Computed values

When intermetallic MnIr2Al (space group Fm-3m, No. 225) (cell parameters taken from MnCo2Al) is calculated with r2SCAN+rVV10, the magnetic moment per atom is 1.00 μB/atom.

We ran DFT-PBEsol on Ge4Sn2S4TeSe (space group Cm, No. 8) (-1.5% biaxial strain parallel to (001), zero out-of-plane strain) and found that its lowest zone-center optical phonon frequency (negative if imaginary) is 44.03 cm⁻¹.

When intermetallic CrCu4In (space group F-43m, No. 216) is calculated with DFT-r2SCAN, the formation energy is 0.02 eV/atom.

We ran WC on Ta2Se (space group P4/nmm) and found that its calculated energy gap is 0.00 eV. As measured, it has a band gap of 0 eV (a metal, no gap).

When NbTe2Br2 (space group P-1, No. 2) (+4.5% (001) biaxial strain) is calculated with HSE06+D3(BJ), the calculated minimum direct band gap is 1.161 eV.

When intermetallic MoRuNiAl (space group F-43m, No. 216) is calculated with DFT-r2SCAN, the volume per atom is 13.5 Å³/atom.

We ran DFT-HSE06 on Cs4RbCuO2Te (space group P4/mmm) and found that its effective mass of electrons is 0.47 m_e.

We ran v2-sregTM on Cu3PS4 (space group Pmn21) and found that its calculated energy gap is 1.26 eV.